Simulation summary

Compound	Symmetry	System	Functional	Remark	Result	expt.
Sr5Ag	P4/mmm	+2% biaxial strain in the (100) plane	GGA-PBEsol	doubtful	elastic strain energy 4.631 meV per atom	-
Co2HfS8Zr2	C2/m	-	DFT-LDA	doubtful: it includes the strain energy of another functional's geometry	formation energy per atom -1.3 eV/atom	-
CdNi8	I4/mmm	-	GGA-PBEsol	-	bulk modulus 200 GPa	-
Hf3KO2	Immm	-	GGA-PBEsol	-	formation energy per atom -1.2 eV/atom	-
Rb2LiAgBr2Cl2	Pmm2	-	PET-OMat-S (machine-learned potential)	-	Hill shear modulus 6.79 GPa; VRH-averaged elastic modulus E 17.97 GPa; Poisson's ratio (Hill) 0.323; polycrystalline longitudinal sound velocity 2.757 km/s; transverse wave speed cT in a polycrystalline solid 1.410 km/s; θD from the mean sound velocity 149.1 K	-
HfIr3	Pm-3m	P = 2 GPa	HSE	-	average volume per atom 15 A^3/atom	HfIr3 (Pm-3m) at ambient pressure: volume 15.23 Å³/atom (diffraction)
CuINi2O6	R3	-	BEEF-vdW	-	N(E) within ~0.2 eV of EF 0.375 states/eV per atom; spin polarization around the Fermi energy -39.48 %; maximum local spin moment 1.551 μ_B	-
Mg4CuSe5	Immm	-	MACE-MPA-0 (machine-learned potential)	-	formation energy per atom -1.0 eV/atom	-
CsKLaBiS4	P2/m	-	r²SCAN	-	formation energy per atom -1.5 eV/atom	-
AsSbSeTe2	R3m	-	r²SCAN+D3(BJ)	-	formation energy per atom -0.1 eV/atom	-
Al3Cu2Ir	P-3m1	-	MACE-MPA-0 (machine-learned potential)	-	C44 39.21 GPa; Poisson's ratio (Hill) 0.372; polycrystalline longitudinal sound velocity 5.272 km/s; transverse wave speed cT in a polycrystalline solid 2.377 km/s; θD from the mean sound velocity 336.4 K	-
K2NiF4-type calcium orthosilicate	-	-	MACE-MPA-0 (machine-learned potential)	-	average volume per atom 11 A^3/atom	Ca2SiO4 (P21/c): volume 12.32 Å³/atom (diffraction)
Ru2FeAl	Fm-3m	spins tetrahedral	r²SCAN	-	net magnetic moment μ 0.0 μB per atom	-
C7H8O2Se	P-1	-	rVV10	-	average volume per atom 10 A^3/atom	-
Br2Cl4K2Te	I4/mmm	-	optB88-vdW	-	frequency of the lowest Γ-point optical mode (negative values denote imaginary frequencies) -57.44 cm^-1	-
Al5As4Sb	I-4	ε_[001] = +0.75%, uniaxial	HSE	-	computed VBM–CBM gap 2.0 eV	-
carbon dioxide-I	-	P = 4 GPa	HSE06+D3	-	average volume per atom 12 A^3/atom	CO2 (Pa-3) at ambient pressure: volume 14.82 Å³/atom (150 K, diffraction)
BiSbSe3	-	ultrathin sheet	HSE06@PBE	-	electron affinity 4.7 eV	-
CuFPbSe	P4/nmm	-	HSE	doubtful: it includes the strain energy of another functional's geometry	formation energy per atom -1.1 eV/atom	-
Ag2GaBSe4	Ama2	-	GGA-PBEsol	-	average volume per atom 22 A^3/atom	-
α-NbPd3	-	-	HSE	-	N(E) within ~0.2 eV of EF 0.327 states/eV per atom; Fermi velocity averaged over the Fermi surface 6.153 10⁵ m/s	-
Cr4MoN3	P63/mmc	-	PET-OMat-S (machine-learned potential)	not the ground state; without LO-TO splitting	highest optical phonon frequency at Γ 557 cm^-1	-
Ga6La3ScY5	F222	-	SG4	-	N(E) within ~0.4 eV of EF 0.983 states/eV per atom	-
SeSr4Te3	Cmmm	-	r²SCAN	-	formation energy per atom -2.1 eV/atom	-